Experiment gives ZrAl2 (C14, MgZn2 type Laves phase, P63/mmc) at ambient pressure a density of 4.56 g/cm³ (calculated from X-ray cell). Experiment gives ZrAl2 (C14, P63/mmc) at ambient pressure a = 5.275, c = 8.736 Å. Calculations on hexagonal Laves phase zirconium dialuminide (at 4.5 GPa) with GGA-PBE yield a lattice constant a of 5.230 Å, a lattice constant c of 8.666 Å, a density of 4.697 g/cm³, a mean distance to the nearest neighbour of 2.742 Å and a mean distance from the Al site to its first shell of neighbours of 2.827 Å.
With GGA-PBE, we obtain for the potassium manganese sulfide KMnS2 (C2/c) (under uniaxial strain of +0.8% in the [100] direction) a lattice constant a of 7.174 Å, a lattice constant b of 11.46 Å, a lattice constant c of 5.241 Å, a density of 2.630 g/cm³, a mean distance to the nearest neighbour of 2.470 Å and a shortest distance from K to its first shell of neighbours of 3.331 Å.
With DFT-LDA, we obtain for the tantalum vanadium sulfide TaVS5 (Pm) (at 2.5 GPa) a lattice constant a of 4.516 Å, a lattice constant b of 3.983 Å, a lattice constant c of 7.247 Å, a density of 5.002 g/cm³, a mean distance to the nearest neighbour of 2.264 Å and a shortest distance from S to its first shell of neighbours of 2.191 Å.
With r²SCAN, we obtain for Ge2SiC (P3m1) (at 8 GPa) a lattice constant a of 3.594 Å, a lattice constant c of 11.79 Å, a density of 4.668 g/cm³, a mean distance to the nearest neighbour of 2.088 Å, a shortest distance from Ge to its first shell of neighbours of 1.928 Å and a longest distance from Ge to its first shell of neighbours of 2.357 Å.
With GGA-PBE, we obtain for the chromium rhodium germanide CrRhGe (Ima2) a lattice constant a of 7.190 Å, a lattice constant b of 11.30 Å and a lattice constant c of 6.557 Å.
With GGA-PBEsol, we obtain for In2PSb (R3m) a lattice constant a of 4.377 Å, a lattice constant c of 21.57 Å, a density of 5.321 g/cm³ and a mean distance to the nearest neighbour of 2.619 Å.
Calculations on a 2D sheet of tin platinum selenide SnPtSe4 with GGA-PBEsol yield a lattice constant a of 3.757 Å, a lattice constant b of 6.492 Å, a mean distance to the nearest neighbour of 2.539 Å, a height between the outermost atoms of 3.001 Å, a shortest distance from Pt to its first shell of neighbours of 2.509 Å and a longest distance from Pt to its first shell of neighbours of 2.510 Å.
Calculations on GeCSi2O8 (C2) with GGA-PBE yield a lattice constant a of 6.658 Å, a lattice constant b of 6.618 Å, a lattice constant c of 6.741 Å, a density of 3.005 g/cm³, a mean distance to the nearest neighbour of 1.545 Å and a β of the conventional cell of 90.24 °.
With PBE+U, we obtain for Li2CrO3 (C2/c) a lattice constant a of 9.075 Å, a lattice constant b of 5.826 Å, a lattice constant c of 5.347 Å and a β of the conventional cell of 118.7 °.
When ZnS (R3m) is measured, a = 3.82, c = 46.8 Å (15R, hexagonal axes). When ZnS (phase not stated) is measured, the density is 4.075 g/cm³. Calculations on 18R-ZnS (R3m) with GGA-PBEsol yield a lattice constant a of 3.783 Å, a lattice constant c of 55.70 Å, a density of 4.219 g/cm³ and a mean distance to the nearest neighbour of 2.317 Å.
With PBE+U, we obtain for the lithium cobalt chromium oxide Li2CoCrO4 (Imma) a lattice constant a of 5.780 Å, a lattice constant b of 5.826 Å and a lattice constant c of 8.194 Å.
Calculations on GaB5As6 (Pmm2) with r²SCAN yield a lattice constant a of 3.472 Å, a lattice constant b of 10.51 Å, a lattice constant c of 4.943 Å, a density of 5.280 g/cm³, a mean distance to the nearest neighbour of 2.105 Å and a shortest distance from As to its first shell of neighbours of 2.058 Å.
Measurements on unstrained Ba2YNbO6 (Fm-3m) find a = 8.434 Å (295 K, powder XRD). Measurements on unstrained Ba2YNbO6 (Fm-3m) find a density of 6.11 g/cm³. Calculations on cubic double perovskite BYNO (under uniaxial strain of +0.75% in the [111] direction) with GGA-PBE yield a lattice constant a of 8.513 Å, a density of 5.949 g/cm³, a mean distance to the nearest neighbour of 2.231 Å, a shortest distance from Y to its first shell of neighbours of 2.248 Å, a longest distance from Y to its first shell of neighbours of 2.248 Å and a mean transverse strain of -0.221 %.
With PBE+D3(BJ), we obtain for the tungsten molybdenum selenide WMoSe4 (P-6m2) a lattice constant a of 3.279 Å, a lattice constant c of 12.76 Å, a density of 8.324 g/cm³, a mean distance to the nearest neighbour of 2.532 Å, a shortest distance from Mo to its first shell of neighbours of 2.528 Å and a longest distance from Mo to its first shell of neighbours of 2.528 Å.
With GGA-PBE, we obtain for the cadmium manganese oxide CdMnO2 (R-3m) (biaxially strained by +0.75% in the (0001) plane) (remark: not the ground state) a lattice constant a of 3.289 Å, a lattice constant c of 15.98 Å, a density of 6.634 g/cm³, a mean distance to the nearest neighbour of 2.280 Å, a shortest distance from Mn to its first shell of neighbours of 2.239 Å and a longest distance from Mn to its first shell of neighbours of 2.239 Å.
Calculations on the manganese iridium carbide Mn3Ir5C2 (Amm2) with GGA-PBE yield a lattice constant a of 2.847 Å, a lattice constant b of 13.21 Å and a lattice constant c of 13.78 Å.
Calculations on Pb5HfC3Ge3 (P3m1) with GGA-PBEsol yield a lattice constant a of 3.569 Å, a lattice constant c of 24.16 Å, a density of 9.149 g/cm³, a mean distance to the nearest neighbour of 2.482 Å, a shortest distance from Pb to its first shell of neighbours of 2.232 Å and a longest distance from Pb to its first shell of neighbours of 3.044 Å.
Calculations on SnSi4CGe4 (R3m) with r²SCAN yield a lattice constant a of 3.850 Å, a lattice constant c of 47.63 Å, a density of 4.348 g/cm³ and a mean distance to the nearest neighbour of 2.282 Å.
With GGA-PBE, we obtain for Tl2Na4CSe (R-3m) a lattice constant a of 4.552 Å, a lattice constant c of 34.30 Å, a density of 4.787 g/cm³ and a mean distance to the nearest neighbour of 2.886 Å.
Calculations on Ni3Cu3Sn2 (Pmm2) with r²SCAN yield a lattice constant a of 4.265 Å, a lattice constant b of 5.376 Å, a lattice constant c of 4.609 Å, a density of 9.493 g/cm³ and a mean distance to the nearest neighbour of 2.582 Å.
With GGA-PBEsol, we obtain for MgZr2O5 (Cmcm) a lattice constant a of 3.965 Å, a lattice constant b of 10.36 Å, a lattice constant c of 10.43 Å, a density of 4.450 g/cm³ and a mean distance to the nearest neighbour of 2.024 Å.
With GGA-PBE, we obtain for the titanium yttrium scandium oxide TiYSc2O6 (R32) a lattice constant a of 5.576 Å, a lattice constant c of 13.91 Å, a density of 4.292 g/cm³, a mean distance to the nearest neighbour of 2.017 Å, a shortest distance from Sc to its first shell of neighbours of 2.056 Å and a longest distance from Sc to its first shell of neighbours of 2.191 Å.
Experiment gives unstrained Li13Sn5 (P-3m1) a = 4.7, c = 17.12 Å (diffraction) and a density of 3.46 g/cm³. Calculations on Li13Sn5 (P-3m1) (+0.8% uniaxial strain along [1-100]) with r²SCAN yield a lattice constant a of 4.712 Å, a lattice constant c of 17.04 Å, a density of 3.484 g/cm³, a mean distance to the nearest neighbour of 2.800 Å, a shortest distance from Li to its first shell of neighbours of 2.764 Å and a longest distance from Li to its first shell of neighbours of 3.417 Å.
Measurements on unstrained Nb2Li16N8O (R-3) find a = 5.984 Å (single crystal, single-crystal diffraction). With GGA-PBE, we obtain for Nb2Li16N8O (R-3) (biaxially strained by -1.5% in the (11-20) plane) a lattice constant a of 5.923 Å, a lattice constant c of 25.07 Å, a density of 2.745 g/cm³, a mean distance to the nearest neighbour of 1.998 Å, a shortest distance from O to its first shell of neighbours of 1.947 Å and a longest distance from O to its first shell of neighbours of 2.054 Å.
When unstrained GeO2 (alpha-quartz type, P3221) is measured, a = 4.987, c = 5.652 Å (300 K, diffraction). When unstrained GeO2 (hexagonal, α-quartz type, P3121) is measured, the density is 4.228 g/cm³. With GGA-PBE, we obtain for quartz-type germanium dioxide (biaxially strained by -1.2% in the (0001) plane) a lattice constant a of 5.027 Å, a lattice constant c of 5.801 Å, a density of 4.106 g/cm³, a mean distance to the nearest neighbour of 1.765 Å, a shortest distance from O to its first shell of neighbours of 1.765 Å and a longest distance from O to its first shell of neighbours of 1.771 Å.
With rVV10, we obtain for WMoO6 (Pmc21) (+0.5% uniaxial strain along [010]) a lattice constant a of 3.742 Å, a lattice constant b of 3.895 Å, a lattice constant c of 14.16 Å, a density of 6.049 g/cm³, a mean distance to the nearest neighbour of 1.790 Å and a shortest distance from Mo to its first shell of neighbours of 1.686 Å.
Calculations on Ga2PAs (P3m1) (+1.5% biaxial strain in the (0001) plane) with GGA-PBEsol yield a lattice constant a of 3.967 Å, a lattice constant c of 6.412 Å, a density of 4.662 g/cm³, a mean distance to the nearest neighbour of 2.396 Å, a shortest distance from As to its first shell of neighbours of 2.441 Å and a longest distance from As to its first shell of neighbours of 2.459 Å.
With PBE+D3(BJ), we obtain for W3MoSe8 (Pmm2) (at 6 GPa) a lattice constant a of 3.221 Å, a lattice constant b of 12.20 Å, a lattice constant c of 5.579 Å, a density of 9.693 g/cm³, a mean distance to the nearest neighbour of 2.512 Å and a shortest distance from Se to its first shell of neighbours of 2.508 Å.
Calculations on the hafnium tungsten molybdenum nitride HfW2MoN4 (P-3m1) (biaxially strained by +1.2% in the (11-20) plane) with r²SCAN yield a lattice constant a of 2.905 Å, a lattice constant c of 11.73 Å, a density of 13.66 g/cm³, a mean distance to the nearest neighbour of 2.209 Å, a shortest distance from Mo to its first shell of neighbours of 2.210 Å and a longest distance from Mo to its first shell of neighbours of 2.213 Å.
Calculations on the sodium nickel selenide NaNiSe2 (C2/c) with GGA-PBEsol yield a lattice constant a of 6.872 Å, a lattice constant b of 9.867 Å, a lattice constant c of 5.289 Å, a density of 4.815 g/cm³, a mean distance to the nearest neighbour of 2.476 Å and a β of the conventional cell of 112.8 °.
Calculations on LiNa3BrCl3 (R3m) with GGA-PBE yield a lattice constant a of 8.646 Å, a lattice constant c of 10.79 Å, a density of 1.870 g/cm³ and a mean distance to the nearest neighbour of 2.550 Å.
With GGA-PBE, we obtain for the platinum palladium nickel germanide Pt2PdNiGe4 (Pm) (at 6 GPa) a lattice constant a of 5.625 Å, a lattice constant b of 3.609 Å, a lattice constant c of 6.068 Å, a density of 11.40 g/cm³, a mean distance to the nearest neighbour of 2.445 Å and a shortest distance from Ge to its first shell of neighbours of 2.416 Å.